## B2 RuGa (Pm-3m)
DFT-PBEsol results
volume: 13.4 Å³/atom
lab value: volume = 13.64 Å³/atom (diffraction)

## RbCaAs (P4/nmm, no. 129)
DFT-PBEsol results
volume: 34.1 Å³/atom

## antiperovskite Ca3PbO
DFT-PBE results
volume: 23.2 Å³/atom
lab value: volume = 22.77 Å³/atom (diffraction)

## LaZn (Pm-3m), at 6 GPa
DFT-PBEsol results
volume: 22.8 Å³/atom
lab value: LaZn (Pm-3m) at ambient pressure: volume = 26.37 Å³/atom (diffraction)